Calculated properties

[LAK] wadeite-type K₂Si₄O₉: volume = 12 Å^3/atom [measured: volume = 12.00 Å³/atom (diffraction)]
[B3LYP] MnP-type NiSi [Pnma]: elastic modulus C33 = 239 GPa, elastic modulus C44 = 113 GPa, elastic modulus C66 = 114 GPa
[revPBE+D3] BiMnO₃ [C2/c] (remark: the same as without the splitting, since it is a metal in revPBE+D3): highest Γ-point phonon frequency including LO-TO splitting = 523 cm^-1
[vdW-DF2] MgCr₂O₄ [Cmcm]: spin moment per Cr atom = 2.32 Bohr magnetons [measured: MgCr2O4 (I41/amd): ordered moment = 1.94 μB (for Cr, neutron diffraction)]